DFT results

Crystal; Space group; Case; Method; Result; expt.
rhombohedral chromium sesquioxide; R-3c, rhombohedral; on the r2SCAN+U structure; r²SCAN+U with independent particles and G0W0's gap, at long wavelengths; "refractive index 2.39; birefringence 0.0369"; refractive index = 2.5 (eskolaite, approximate value)
zabuyelite (dilithium carbonate); -; -; PBEsol; energy of formation -1.96 eV/atom; formation enthalpy = -1200 kJ/mol (thermochemical compilation)